First-principles data

When LuTaO4 (phase not stated) is measured, the density is 9.75 g/cm³.
Task: estimate the GGA-PBE result for M-type lutetium tantalate [#15].
Answer: ρ 9.700 g/cc, average nearest-neighbor distance 1.968 Å, lattice parameter along the a axis 6.939 Å, cell length b 10.88 Å, lattice parameter c 5.050 Å and β (conventional cell) 131.1 °

Task: estimate the PBE+D3(BJ) result for tetradymite-type Sb$_{2}$SeTe$_{2}$ (ε$_{biax}$ = +1.5% in the (0001) plane).
Answer: lowest optical phonon frequency at Γ (imaginary shown as negative) 49.04 cm⁻¹

Task: estimate the GGA-PBEsol result for MoN$_{2}$Ta [#164].
Answer: average volume per atom 10.2 Å^3/atom

Task: estimate the PET-OMat-S+D3(BJ) (machine-learned potential) result for Mg2SSe [P-4m2].
Answer: C44 23.12 GPa, Poisson's ratio (Hill) 0.364, longitudinal wave velocity of the polycrystalline aggregate 5.209 km/s, v$_{t}$ (polycrystal) 2.408 km/s and Debye temperature (elastic) 280.0 K

Q: What does GGA-PBE give for CoMnNi$_{6}$ [#123]?
A: The average volume per atom is 11.2 Å^3/atom.

Q: What does GGA-PBEsol give for a sheet of aluminum iodide (AlI$_{3}$)?
A: The lowest optical phonon frequency at Γ (imaginary shown as negative) is 50.29 cm⁻¹.

Q: What does r²SCAN give for Au$_{7}$Fe [#229]?
A: The electronic density of states near the Fermi level (within about 0.2 eV) is 0.748 states/eV per atom, the spin polarization near the Fermi level is -54.80 % and the highest spin moment of any atom is 3.238 μ_B.

In the lab, Sc2O3 (Ia-3) shows a formation enthalpy of -455.4 kcal/mol (298 K).
Q: What does GGA-PBE give for scandium oxide (Sc$_{2}$O$_{3}$) [#148] (remark: doubtful: it includes the strain energy of another functional's geometry)?
A: The formation enthalpy is -3.45 eV atom⁻¹.

Q: What does GGA-PBE give for vacancy-ordered double perovskite rubidium hexachloroplatinate?
A: The theoretical band gap E$_{g}$ is 1.82 eV.

Task: estimate the LDA result for AsClV [#156] (ε$_{biax}$ = +3% in the (0001) plane).
Answer: magnetic moment per atom 0.00 μB per atom

Q: What does GGA-PBEsol give for C$_{8}$Si$_{4}$Ta$_{3}$W [#119]?
A: The ρ is 8.007 g/cc, the average nearest-neighbor distance is 1.956 Å, the lattice parameter along the a axis is 6.389 Å, the lattice parameter c is 9.501 Å and the average distance from the W site to its 4 nearest neighbors is 2.022 Å.

Q: What does GGA-PBE give for C$_{12}$Co$_{2}$La$_{8}$Rh$_{3}$ [#12]?
A: The lattice parameter along the a axis is 28.04 Å, the cell length b is 3.886 Å, the lattice parameter c is 7.704 Å and the β (conventional cell) is 90.50 °.

Q: What does GGA-PBEsol give for HgMnNi$_{2}$ [#225]?
A: The lowest optical phonon frequency at Γ (imaginary shown as negative) is 167.6 cm⁻¹.

Q: What does GGA-PBE give for a sheet of BiSbSeTe$_{2}$ (ε$_{biax}$ = +0.5% in plane)?
A: The strain energy is 0.336 meV/atom and the mean normal membrane stress (tension positive) is 0.367 N/m.

Task: estimate the revPBE result for L12 Ir$_{3}$Ta.
Answer: electronic density of states near the Fermi level (within about 0.2 eV) 0.360 states/eV per atom and average v$_{F}$ 6.064 10⁵ m/s

Task: estimate the PBE+U result for Hg4InFeO7 [P63/mmc].
Answer: highest spin moment of any atom 4.290 μ_B

Task: estimate the r²SCAN result for FeNbO$_{6}$Pb$_{2}$ [#123].
Answer: magnetic moment per atom 0.48 μB per atom

Measurements on SiC (P3m1) find a volume of 10.33 Å³/atom (diffraction).
Q: What does GFN1-xTB (tight binding) give for 15R-silicon carbide (remark: doubtful: it relaxed to a cell whose proportions differ from the given one's by over 8%)?
A: The average volume per atom is 12.1 Å^3/atom.

Experiment gives LaLuO3 (Pnma) an optical gap of 5.6 eV (at an unstated temperature, on a single crystal).
Q: What does GW (G0W0 from PBE) give for LaLuO3 [P3m1] (remark: doubtful)?
A: The theoretical minimum vertical band gap is 5.343 eV.

Task: estimate the HSE result for cubic double perovskite lead magnesium tungstate (in the Ba$_{2}$MgWO$_{6}$ lattice).
Answer: theoretical minimum vertical band gap 3.686 eV

Q: What does LDA give for hcp Cu [P63/mmc] (+1% biaxial strain in the (0001) plane)?
A: The electronic density of states near the Fermi level (within about 0.2 eV) is 0.313 states/eV per atom, the average v$_{F}$ is 10.15 10⁵ m/s, the strain energy is 2.356 meV/atom and the average in-plane normal stress (+ tensile, − compressive) is 3.280 GPa.

Q: What does PBE+U give for AgCuO$_{6}$V$_{2}$ [#63]?
A: The highest spin moment of any atom is 0.660 μ_B.

Q: What does PBEsol+D3(BJ) give for CdO$_{3}$SnZn [#99] (remark: doubtful: the gap is so narrow that the bands may be inverted)?
A: The direction-averaged hole mass m$_{h}$ (harmonic mean) is 0.837 m_0.

Task: estimate the GGA-PBEsol result for ordered CuCl$_{0.6}$Br$_{0.4}$ [#71].
Answer: average volume per atom 16.9 Å^3/atom

Task: estimate the SevenNet-0 (machine-learned potential) result for O$_{5}$Pb$_{2}$Sb$_{2}$ [#164] (remark: doubtful: it includes the strain energy of another functional's geometry).
Answer: formation enthalpy -0.94 eV atom⁻¹

Task: estimate the GFN1-xTB (tight binding) result for ordered WS$_{0.5}$Se$_{1.5}$ [#31] (ε$_{biax}$ = -2.25% in the (001) plane, all other strains zero) (remark: doubtful).
Answer: direction-averaged hole mass m$_{h}$ (harmonic mean) 0.852 m_0

Experimentally, BP (F-43m) has a volume of 11.77 Å³/atom (diffraction).
Task: estimate the r2SCAN+rVV10 result for BP [P63/mmc].
Answer: average volume per atom 16.2 Å^3/atom

Q: What does SevenNet-l3i5 (machine-learned potential) give for GaN$_{3}$Sc$_{2}$ [#164]?
A: The lowest optical phonon frequency at Γ (imaginary shown as negative) is 75.38 cm⁻¹.

Q: What does GGA-PBEsol give for ordered Sc$_{0.4}$In$_{0.4}$Ga$_{0.2}$N [#8]?
A: The ρ is 6.691 g/cc, the average nearest-neighbor distance is 2.200 Å, the lattice parameter along the a axis is 10.45 Å, the cell length b is 3.192 Å, the lattice parameter c is 7.801 Å and the β (conventional cell) is 118.8 °.

Task: estimate the HSE result for a sheet of ordered Sb$_{2}$S$_{1.5}$Se$_{0.5}$Te.
Answer: theoretical minimum vertical band gap 1.421 eV

Q: What does LDA give for C$_{4}$Cr$_{3}$Hf$_{3}$ [#156] (remark: doubtful: it includes the strain energy of another functional's geometry)?
A: The formation enthalpy is -0.28 eV atom⁻¹.

Task: estimate the GW (G0W0 from PBE) result for MoSTe [#160].
Answer: theoretical minimum vertical band gap 1.845 eV